DFT results

[GW (G0W0@r²SCAN)] Ga2AlN3 in C2221: theoretical electronic band gap = 4.05 eV [lab value: Ga2AlN3 (alloy, P63mc): band gap 4.09 eV (film, photoluminescence peak)]
[HSEsol] CuCo₂Y₂ in Immm, same cell size and shape as Y₂Ir₂Cu: net magnetization = 0.42 μB/atom
[r2SCAN] ordered In₀.₂Al₀.₈P₀.₄Sb₀.₆ in Cm: average volume per atom = 26.4 Å³ per atom
[PET-OMat-S (machine-learned potential)] ordered Ca₂Pd₂Zn₀.₅Hg₀.₅ in C2/m (remark: without LO-TO splitting): highest optical phonon frequency at Γ = 205 1/cm
[PBEsol] AlCa₂O₄ in I4/mmm: stiffness matrix element C33 = 252.9 GPa, stiffness matrix element C44 = 56.39 GPa, VRH Poisson's ratio = 0.299, polycrystalline longitudinal elastic wave velocity vl = 7.955 km s⁻¹, transverse acoustic velocity vT in polycrystalline form = 4.262 km s⁻¹, Debye characteristic temperature from elastic data = 630.5 K
[r2SCAN] AlGaScN₃ in P3̄m1: hole conductivity effective mass (directional harmonic mean) = 0.633 m0
[r²SCAN0] YSc2GaN4 in Pm: theoretical direct band gap = 3.777 eV
[r²SCAN+D3(BJ)] MgBaPO₄F in C2/c (remark: doubtful: it includes the strain energy of another functional's geometry): formation energy per atom = -3.27 eV atom⁻¹
[PBEsol] In2GaAlO6 in P-6m2, +1.6% biaxial strain in the (0001) plane: average volume per atom = 11.4 Å³ per atom
[revTPSS] IrPb2 in Fm-3m: theoretical electronic band gap = 0.00 eV
[PBEsol] TiMoWAl in P4mm: Debye characteristic temperature from elastic data = 423.2 K
[HSE06] MgBaSe₂ in Cm: theoretical electronic band gap = 2.73 eV
[optB88-vdW] CsRb2Ir3Te6 in Cm (remark: doubtful): CBM effective mass = 0.26 m0
[r2SCAN] In₂Ba in Imma, +1.5% biaxial strain parallel to (001): density of states N(E) averaged over approximately EF ± 0.2 eV = 0.190 states/eV per atom, strain energy per atom = 2.821 meV/atom, mean biaxial stress (tension positive) = 0.894 GPa
[MVS] NiPtCoMn in Pmmm, +1.5% biaxial strain parallel to (001): density of states N(E) averaged over approximately EF ± 0.2 eV = 0.966 states/eV per atom, mean magnitude of the group velocity on the Fermi surface = 3.154 10⁵ m/s, spin polarization ratio near the Fermi energy = -66.90 %, largest atomic spin magnetic moment = 3.705 μ_B
[r2SCAN] Ga₂AgZr in P4/mmm: formation energy per atom = -0.42 eV atom⁻¹
[PBEsol+SOC] PtV₂S₄Se₂ in P3m1: density of states N(E) averaged over approximately EF ± 0.2 eV = 0.447 states/eV per atom, largest atomic spin magnetic moment = 1.136 μ_B, highest atom-resolved orbital moment mL in absolute value = 0.019 μ_B
[PBEsol+U] CoCsSe₂ in C2/m: average volume per atom = 23.0 Å³ per atom
[rev-vdW-DF2] ZnIr₂Ge in Fm3̄m: average volume per atom = 14.1 Å³ per atom
[MACE-MPA-0+D3(BJ) (machine-learned potential)] gallium orthovanadate (GaVO₄) in I4̄: average volume per atom = 20.0 Å³ per atom
[BLYP+D3] ordered Mg₀.₄Hg₀.₄Zn₀.₂Se in R3m: CBM effective mass = 0.06 m0
[r2SCAN] zinc telluride (ZnTe) in F4̄3m, -1.5% biaxial strain parallel to (001): frequency of the lowest Γ-point optical mode (negative values denote imaginary frequencies) = 179.8 1/cm, lattice thermal conductivity κ⊥ (normal to c) at 300 K = 20.65 W/m·K, κL along the c axis at 300 K = 21.06 W/m·K [lab value: unstrained ZnTe (cubic, F-43m): thermal conductivity 0.18 W/(cm K) (300 K)]
[M11] AuBO₂ in Cc, same cell size and shape as AgBO₂: theoretical electronic band gap = 6.99 eV
[r2SCAN] Ti₄ZrHf in Immm: density of states N(E) averaged over approximately EF ± 0.4 eV = 0.963 states/eV per atom